Simulation summary

Calculations on a (001) film of Sr2PdO3 (about 13 Å thick) with optB88-vdW yield an ionization potential (IP) of 2.72 eV.
Calculations on the C54 TiSi2 (100) surface (Fddd) (6.0 Å slab) with WC yield a vacuum work function of 3.81 eV. Experiment gives TiSi2 (Fddd) a work function of 4 eV (approximate mid-value of reported values).
Calculations on tetragonal Br2 Cl1 Cs1 Pb1 (P4/mmm) with DFT-PBEsol yield a theoretical VBM–CBM gap of 1.48 eV. In experiments on Br2 Cl1 Cs1 Pb1 (alloy, Pnma), the band gap is 2.59 eV.
With DFT-PBE, we obtain for the (110) surface of TaNi2 (I4/mmm) (11.2 Å film) an average nearest-neighbor distance of 2.534 Å, a geometric slab thickness excluding atomic radii of 8.927 Å and a minimum interatomic distance of 2.500 Å.
Calculations on a (010) film of InI (about 12 Å thick) with HSE06@PBE yield an EA of 2.99 eV.
Calculations on the monoclinic Hf1 N6 Ti5 (100) surface (C2/m) (13.5 Å slab) with DFT-r2SCAN yield a vacuum work function of 3.06 eV.
With DFT-r2SCAN, we obtain for the (11-20) surface of Sn3CGe2 (P3m1) (4.1 Å film) an ionization potential (IP) of 4.70 eV.
Calculations on a sheet of In2TeSe (R3m) (3 layers) with rev-vdW-DF2 yield an energy of cleavage of 0.26 J m⁻².
With HSE06@PBE, we obtain for tetragonal Ge1 Si2 Sn1 (P-4m2) a theoretical VBM–CBM gap of 0.67 eV.
With HSE06@PBE, we obtain for O_{i} (q = 0) in cubic H6 Li1 Na1 Si1 (F-43m) (supercell of 36 atoms) a theoretical largest energy gap near the Fermi level of 2.923 eV and a theoretical energy of the lowest unoccupied state relative to the highest occupied state of 2.923 eV.
With DFT-PBE, we obtain for the (11-20) surface of α-LiAlO2 (R-3m) (4.2 Å film) a theoretical smallest direct gap of 2.501 eV.
Calculations on Si_{Ga} (next to 1 Ga and 3 S) in hexagonal Ga2 S1 Se1 (P-6m2) (1 of 16 replaced) with PBE+D3 (remark: doubtful: it includes the strain energy of another functional's geometry) yield an energy of substitution of 1.68 eV.
Calculations on the (10-10) surface of hcp Ru (P63/mmc) (7.1 Å film) with DFT-PBEsol yield a density of states within about 0.2 eV of the Fermi energy of 1.455 states/eV per atom.
Calculations on Br_{Te} in hexagonal S2 Te2 V1 W1 (P-6m2) (1 of 8 replaced) with r2SCAN+rVV10 (remark: doubtful: it includes the strain energy of another functional's geometry) yield an energy of substitution of -1.18 eV.
Calculations on a thin film exposing the (11-20) face of B2 Lu1 (~10 Å thick) with DFT-r2SCAN yield a theoretical VBM–CBM gap of 0.00 eV.
With PBE+D3(BJ), we obtain for a 2D form of tetragonal Mo1 O10 Si1 V2 (P-4) (layer number N = 1) an EA of 6.36 eV.
With DFT (LDA), we obtain for monoclinic Mg1 Pb4 S6 Sn1 (P2/m) an E_f of -0.82 eV per atom.
Calculations on trigonal C2 Si1 Ti1 (P3m1) with PW91 yield a theoretical largest energy gap near the Fermi level of 1.151 eV and a theoretical energy of the lowest unoccupied state relative to the highest occupied state of 1.151 eV.
With revPBE+D3(BJ), we obtain for V_{Sn} (q = 0) (site 2 of 2) in hexagonal C1 Sn1 (P63mc) (32-site supercell, μ_C at the C-rich limit) (remark: doubtful: it includes the strain energy of another functional's geometry) a defect formation enthalpy ΔHf of 7.63 eV.
Calculations on WMoIrCoCu4 (Amm2) with vdW-DF-cx (remark: doubtful: it includes the strain energy of another functional's geometry) yield a mixing energy relative to WMoIrCo5 and WMoIrCu5 in the Amm2 structure of 35.06 meV per atom.
With DFT-PBEsol, we obtain for the perovskite CdSnO3 (001) surface (5.5 Å slab) an ionization potential (IP) of 6.34 eV.
Calculations on V_{N} (q = 0) (next to 1 Al and 3 Ga) in trigonal Al2 Ga1 N3 (P3m1) (24 atoms per supercell, pure elements as reference) with PET-OMat-S (machine-learned potential) yield a defect formation enthalpy ΔHf of 2.94 eV.
With DFT-HSE06, we obtain for the (100) surface of PbSnSe2 (P4/nmm) (8.7 Å film) an EA of 3.43 eV.
With PBE0@PBE, we obtain for the monoclinic K1 La1 O3 Pd1 (100) surface (C2/m) (13.0 Å slab) an EA of 1.78 eV.
With PET-OMat-S (machine-learned potential), we obtain for monoclinic Al2 Ga1 In1 N6 Sc2 (Cm) an atomic volume of 12.9 Å^3/atom.
With DFT (LDA), we obtain for a thin film exposing the (110) face of Au1 Ti1 (approximately 7 Å thick, with Pt on the outermost Au sites) (remark: doubtful) a vacuum work function of 3.92 eV.
Calculations on the monoclinic Hf1 O4 Zr1 (010) surface (Pc) (15.9 Å slab) with PBE0@PBE yield a theoretical smallest direct gap of 6.411 eV.
Calculations on rhombohedral Al4 In1 Sb5 (R3m) with revPBE (remark: doubtful: it includes the strain energy of another functional's geometry) yield an E_f of -0.18 eV per atom.
Calculations on tetragonal C1 N1 Zr2 (P4/mmm) with r2SCAN+D3(BJ)-ATM yield a theoretical VBM–CBM gap of 0.00 eV.
With RPBE, we obtain for a thin film exposing the (010) face of Ir1 Ni1 Si2 (thickness ≈ 12 Å, indices referred to the ordered cell, Pt substituted for the outermost Ir) a vacuum work function of 4.50 eV.
Calculations on Hf3ZrN4 (R-3m) with DFT (LDA) yield a density of states within about 0.2 eV of the Fermi energy of 0.287 states/eV per atom.
Calculations on rhombohedral Ga5 In2 P7 (R3m) with GFN1-xTB (tight binding) yield a bulk modulus B of 71 GPa.